Simulation summary

| Formula | Symmetry | Case | Method | Remark | Result | lab value |
|---|---|---|---|---|---|---|
| orthorhombic Na₂MgCl₄ | #65 | - | HSE06+BSE | - | binding energy of the lowest zero-momentum exciton 0.891 eV; photon energy of the first optically allowed exciton resonance 5.783 eV; RI at 589 nm (incl. excitons) 1.727 | Na2MgCl4 (Pbam): refractive index 1.6 (at 589 nm, greatest principal value) |
| cubic HfAuCuZn | #216 | - | HSE06 | - | minimum optical phonon frequency ω_min at the Γ point (imaginary modes negative) 106.2 cm⁻¹ | - |
| ErTeF | P4/nmm | - | PBEsol | - | crystal density 8.710 g cm⁻³; mean distance to the closest neighbouring atom 2.667 angstrom; a-axis lattice constant 3.975 angstrom; unit-cell edge length c 7.575 angstrom; Te-site bond length averaged over the 13 nearest neighbours 3.337 angstrom | - |
| Hf4Al2SiGe3 | Cm | - | r²SCAN | - | crystal density 9.690 g cm⁻³; mean distance to the closest neighbouring atom 2.615 angstrom; a-axis lattice constant 6.973 angstrom; b-axis lattice constant 7.785 angstrom; unit-cell edge length c 6.967 angstrom; β (conventional cell) 113.2 ° | - |
| tetragonal PbSi₄C₅ | #82 | - | GFN1-xTB (tight binding) | - | calculated direct gap E_g,dir 2.556 eV | - |
| RuCu8 | I4/mmm | at 12 GPa | GFN1-xTB (tight binding) | without LO-TO splitting | highest-frequency Γ mode without LO–TO splitting 194 cm⁻¹ | - |
| Cd3ZnO4 | P-43m | +1% biaxial strain in the (110) plane | LDA | - | energy difference ΔE with respect to the unstrained lattice 1.008 meV/atom; mean in-plane stress σ_∥ (positive = tensile) 1.314 GPa | - |
| Mg2Cd3SeS4 | Cm | - | optPBE-vdW | - | calculated VBM–CBM gap 1.63 eV | - |
| thortveitite-type In₂Ge₂O₇ | - | - | r²SCAN | without LO-TO splitting | highest-frequency Γ mode without LO–TO splitting 1020 cm⁻¹ | - |
| Zn4Hf3SnO12 | P-1 | - | r²SCAN | - | E_f -2.54 eV atom⁻¹ | - |
| tetragonal ScCuOSe | #129 | at the lattice parameters of ScCuOS | PBEsol | - | calculated VBM–CBM gap 1.45 eV | - |
| tetragonal Ti₂Co | #140 | - | PBEsol | - | atomic volume 14.3 Å^3/atom | Ti2Co (Fd-3m): volume 12.70 Å³/atom (diffraction) |
| cubic Pb₃SnO | #221 | at the lattice parameters of Ca₃SnO | r²SCAN | - | minimum optical phonon frequency ω_min at the Γ point (imaginary modes negative) 37.57 cm⁻¹ | - |
| Sn4GeS5 | R-3m | - | PBEsol | - | atomic volume 22.7 Å^3/atom | - |
| cubic TiGeO₄ | #216 | - | PBEsol | - | atomic volume 22.6 Å^3/atom | - |
| tetragonal LaYSn₂ | #123 | at the lattice parameters of LaYAl₂ | r²SCAN | - | density of states N(E) averaged over approximately E_F ± 0.2 eV 1.146 states/eV per atom; average Fermi velocity 3.229 10⁵ m/s; direction-averaged ω_p 4.246 eV; bare in-plane plasma frequency ω_p,ab 4.240 eV; intraband plasma energy for polarisation parallel to the c axis 4.258 eV; bulk resistivity × MFP, directional mean 11.87 10⁻¹⁶ Ω m² | - |